Pb3SnSe4, free-standing 2D crystal
functional: PBEsol
formation energy: -0.41 eV per atom

cubic gallium(III) antimonide
functional: PBE
formation energy: -0.16 eV per atom
expt.: formation enthalpy -41.9 kJ/mol

ZnCdP2O6 (R3)
functional: PBE+D3(BJ)
formation energy: -1.45 eV per atom

TiTaSiGe (Pmm2)
functional: rev-vdW-DF2
formation energy: -0.28 eV per atom

monoclinic Sn2HfSe6 (No. 12), free-standing 2D crystal, 1L
functional: PBE
remark: doubtful: it includes the strain energy of another functional's geometry
formation energy: -0.63 eV per atom

rhombohedral GaInSc2O6 (No. 146)
functional: MACE-MPA-0+D3(BJ) (machine-learned potential)
formation energy: -2.82 eV per atom

Rb2SiF6 (Fm-3m)
functional: r2SCAN
formation energy: -3.42 eV per atom
expt.: formation enthalpy -3.268 eV/atom (single crystal, 298 K)

MnP-type zirconium monotelluride
functional: optB88-vdW
remark: doubtful: it includes the strain energy of another functional's geometry
formation energy: -0.86 eV per atom

monoclinic SnGe3O8 (No. 12)
functional: MACE-MPA-0 (machine-learned potential)
formation energy: -1.76 eV per atom

TaSn2S5Se (Cm)
functional: PBE+D3(BJ)
formation energy: -0.67 eV per atom

orthorhombic MoW2O9 (No. 65)
functional: PBEsol
formation energy: -2.11 eV per atom

trigonal ZrHf3Se8 (No. 164)
functional: PET-OMat-S+D3(BJ) (machine-learned potential)
formation energy: -1.34 eV per atom

γ-gallium monoselenide (No. 160)
functional: r2SCAN+D3(BJ)
formation energy: -0.68 eV per atom
expt.: GaSe (phase not stated): formation enthalpy -38 kcal/mol (298 K)

orthorhombic NiPtFe2 (No. 47)
functional: PBE
remark: doubtful: it includes the strain energy of another functional's geometry
formation energy: -0.14 eV per atom

orthorhombic LaSbO4 (lanthanum orthoantimonate) (No. 36)
functional: PBE
remark: doubtful: it includes the strain energy of another functional's geometry
formation energy: -2.04 eV per atom

IrRhPt2O8 (Immm)
functional: optB86b-vdW
remark: doubtful: it includes the strain energy of another functional's geometry
formation energy: -0.81 eV per atom

monoclinic PbRuSr2O6 (No. 12)
functional: LDA
remark: doubtful: it includes the strain energy of another functional's geometry
formation energy: -2.08 eV per atom

tetragonal GaIn3Te4 (No. 97)
functional: LDA
formation energy: -0.22 eV per atom

orthorhombic CuPt2Co (No. 47)
functional: SevenNet-l3i5 (machine-learned potential)
formation energy: -0.11 eV per atom

In3GaSb2P2 (Cmm2)
functional: PBEsol
formation energy: -0.11 eV per atom

rhombohedral AlGa3O6 (No. 146)
functional: PW91
remark: doubtful: it includes the strain energy of another functional's geometry
formation energy: -2.14 eV per atom

triclinic Li4H4SeSO10 (No. 1)
functional: PBEsol
formation energy: -1.57 eV per atom

trigonal Al2NP (No. 156)
functional: revPBE+D3(BJ)
remark: doubtful: it includes the strain energy of another functional's geometry
formation energy: -0.68 eV per atom

nantokite (copper monochloride)
functional: PBEsol
formation energy: -0.42 eV per atom
expt.: formation enthalpy -136 kJ/mol (cubic)

trigonal Al4Tl4P4Sb3As (No. 156)
functional: PET-MAD-S 1.6 (machine-learned potential)
formation energy: -0.09 eV per atom

2H-stannic sulfide
functional: r2SCAN+D3(BJ)
formation energy: -0.58 eV per atom
expt.: formation enthalpy -36.7 kcal/mol (berndtite)

trigonal NiGa2S4 (nickel thiogallate) (No. 164), free-standing 2D crystal, 1L
functional: rev-vdW-DF2
formation energy: -0.61 eV per atom

orthorhombic InVO4 (indium orthovanadate) (No. 63)
functional: PBEsol
formation energy: -2.12 eV per atom

WC-type chromium monocarbide
functional: optB88-vdW
remark: doubtful: it includes the strain energy of another functional's geometry
formation energy: -0.14 eV per atom

trigonal Pt2SSe2Te (No. 156), free-standing 2D crystal, 1L
functional: vdW-DF-cx
remark: doubtful: it includes the strain energy of another functional's geometry
formation energy: -0.27 eV per atom

orthorhombic NiZrGe2 (No. 31)
functional: SevenNet-0 (machine-learned potential)
formation energy: -0.49 eV per atom

cubic SnTiPb2O6 (No. 225)
functional: MS2
formation energy: -2.03 eV per atom